First-principles data

At the HSE06 level, ordered Ga₀.₅Al₀.₅Sb (Cm) shows a calculated E_g (direct) of 1.145 eV.
According to r²SCAN, Ga₂SbBN₄ (P-6m2) has a calculated E_g of 0.00 eV.
Measurements on Li (P63/mmc) find a volume of 21.34 Å³/atom (78 K, diffraction). According to PBE, hcp Li has a V/N of 20.2 Å³ per atom.
At the LDA level, a 2D form of Zr₃SSe₂Te₃ (remark: doubtful) shows a work function φ of 5.32 eV.
When unstrained Zr0.5Ti0.5O2 (alloy, Pbcn) is measured, the band gap is 3.65 eV (diffuse reflectance at room temperature). According to HSE06, ordered Zr₀.₅Ti₀.₅O₂ (I-4m2) (-0.8% biaxial strain in the (001) plane) has a calculated E_g (direct) of 3.964 eV.
At the PBE0 level, TaGaCd₂As₄ (Pmm2) shows a calculated E_g (direct) of 1.445 eV.
At the MACE-MPA-0 (machine-learned potential) level, In2GaAs2Sb (Imm2) (-1.5% biaxial strain in the (001) plane) shows a V/N of 29.4 Å³ per atom.
At the MACE-MPA-0 (machine-learned potential) level, α-Zr (P6₃/mmc) (+1% biaxial strain in the (10-10) plane) shows a lowest zone-center optical phonon frequency (negative if imaginary) of 63.82 cm^-1.
According to PET-MAD-S 1.6 (machine-learned potential), Zr2CN (P4/mmm) (+1.5% biaxial strain in the (100) plane) (remark: without LO-TO splitting) has a maximum zone-center phonon frequency (no LO-TO splitting) of 460 cm^-1.
At the r²SCAN level, Hf₂ZnMgO₆ (R3) shows a calculated E_g of 4.96 eV.
According to revPBE, MnCo3 (P4/mmm) (-2% biaxial strain in the (001) plane) has a V/N of 11.8 Å³ per atom.
At the PBE level, PdRuGe (P4/nmm) (-1.5% biaxial strain in the (001) plane) shows a magnetic moment per atom of 0.10 μB/atom.
According to PBEsol, Cs2SnI6 (Fm-3m) (-2% biaxial strain in the (001) plane) (remark: without LO-TO splitting) has a maximum zone-center phonon frequency (no LO-TO splitting) of 160 cm^-1.
At the PW91 level, a 2D form of MoZrSe₄ shows a density of states N(E) averaged over approximately E_F ± 0.2 eV of 0.559 states/eV per atom.
At the SevenNet-0 (machine-learned potential) level, Sr2ZrTiO6 (P4mm) shows a V/N of 13.8 Å³ per atom.
According to PBE, ZrTi₂PbS₆ (P4/mmm) (remark: doubtful) has a density of states N(E) averaged over approximately E_F ± 0.2 eV of 0.624 states/eV per atom.
In experiments on unstrained MnO2 (P42/mnm), the ordered moment is 2.34 μB (for Mn). According to PBEsol+U, MnO₂ (P4₂nm) (+3% biaxial strain in the (001) plane) has a maximum local spin moment of 3.009 μ_B.
According to PBEsol, Cd2ZnN2 (I4/mmm) (+0.75% uniaxial strain along [110]) has a V/N of 14.5 Å³ per atom.
In experiments on AlPO4 (P3221), the volume is 12.86 Å³/atom (diffraction). At the PET-OMat-S (machine-learned potential) level, berlinite (AlPO4) (P3221) shows a V/N of 13.7 Å³ per atom.
According to PBEsol, NbScSr₂O₆ (I4/m) (-1.5% uniaxial strain along [100]) (remark: doubtful) has a m_h* (harmonic average over directions) of 2.247 m₀.
At the r²SCAN level, HfGeN₂ (C2/m) shows an E_form of -0.73 eV atom⁻¹.
According to r²SCAN, VNbTa₂O₁₀ (Pm) (-0.8% biaxial strain in the (001) plane) has a lattice parameter a of 3.891 Å, a b lattice parameter of 3.750 Å, a unit cell dimension c of 12.79 Å, a theoretical density of 5.925 g/cm^3, an average nearest-neighbour interatomic distance of 1.836 Å and a smallest first-neighbour distance of vanadium of 1.604 Å.
At the PBE level, SnS₂ (Fd-3m) shows a lowest zone-center optical phonon frequency (negative if imaginary) of 59.79 cm^-1.
According to PBE, InSc₂Y₉N₁₂ (C2/m) (+2% uniaxial strain along [001]) has a V/N of 14.2 Å³ per atom.